Q: What does PBE+U give for Fe2O10TiY4 (space group I4/mmm)?
A: The magnetization M is 0.00 μ_B/atom.

Q: What does optB88-vdW give for CrZn12 (space group Im-3) (remark: not the ground state)?
A: The magnetization M is 0.18 μ_B/atom.

Q: What does PBEsol give for FeSi2Ti2 (space group P4/mbm)?
A: The magnetization M is 0.16 μ_B/atom.

Task: estimate the r2SCAN result for Mn5Zn (space group Cmmm) (with the lattice vectors of Mn5Al) (remark: doubtful).
Answer: magnetization M 0.41 μ_B/atom

Q: What does AM05 give for CrOF2 (space group P4/mmm) (remark: not the ground state)?
A: The magnetization M is 0.50 μ_B/atom.

Q: What does PBEsol give for Au2CoSn (space group P4/mmm)?
A: The magnetization M is 0.38 μ_B/atom.

Q: What does optB88-vdW+SOC give for GaNiPtRu (space group F-43m) (with the lattice vectors of RuNiPtAl)?
A: The magnetization M is 0.00 μ_B/atom.

Task: estimate the optB86b-vdW result for Fe2MnSn (space group P4/mmm).
Answer: magnetization M 0.25 μ_B/atom
When Fe2MnSn (P63/mmc) is measured, the saturation moment per atom is 1.468 μB (polycrystal, 10 K).